Calculated properties

| compound | symmetry | system | theory | volume [Å³ per atom] | observed |
|---|---|---|---|---|---|
| YRu2P2 | I4/mmm | -2% uniaxial strain along [001] | r²SCAN+SOC | 15.4 | - |
| trigonal Se | P3$_1$21, no. 152 | - | PBE+D3(BJ) | 24.4 | volume = 27.10 Å³/atom (diffraction) |